First-principles data

indium gallium zinc oxide (space group R3m, No. 160); r2SCANh; volume 11.5 Å³/atom
potassium metaantimonate (space group R-3, No. 148); HSE06+D3; volume 14.9 Å³/atom [observed: volume = 15.11 Å³/atom (diffraction)]
HfTi2Al5 (space group I4/mmm, No. 139); r2SCAN meta-GGA; volume 16.4 Å³/atom
BaTe3 (space group P-421m); r2SCAN meta-GGA; volume 36.2 Å³/atom